Computed values

O2 Te1 Y2 in I4/mmm by r2SCAN+rVV10 -> enthalpy of formation -3.3 eV atom⁻¹
Nb1 O4 Tl3 in P6_3 by hybrid DFT (HSE06) -> theoretical E_g^dir 3.94 eV
Au17 Ca2 in R-3m by r2SCAN+rVV10 -> crystallographic density D_x 15.56 g/cm3, signed distance to the hull of all other phases (positive above) 32 meV atom⁻¹, cohesive energy per atom 3.88 eV atom⁻¹, total DOS at the Fermi energy 0.23 per eV per atom
O3 Pd1 Sr2 in Immm by r2SCAN+rVV10 -> volume per atom 15 Å3/atom [measured: volume = 15.10 Å³/atom (diffraction)]
As4 Cd1 Ge2 Mg1 in I-4 by DD-RSH-CAM with spin-orbit coupling -> theoretical E_gap 1.2 eV
Hf7Zr8OsO32 in P1 by DFT (r2SCAN) -> bulk elastic modulus 196 GPa
Ni15CoSi8O32 in C2/m by r2SCAN+U -> enthalpy of formation -2.0 eV atom⁻¹
Cd3BeSe4 in P-43m, neutral Cd vacancy, Cd-rich by r2SCAN+rVV10 -> formation energy E_f 3.4 eV